DFT results

When monoclinic NbMnTe4 (P2/m) is calculated with rVV10, the bulk modulus B is 30 GPa. We ran rev-vdW-DF2 on 1T-SnSe2 (uniaxial strain ∥ [0001]: +2%) and found that its volume is 26.7 Å^3/atom. When unstrained SnSe2 (P-3m1) is measured, the volume is 25.73 Å³/atom (diffraction).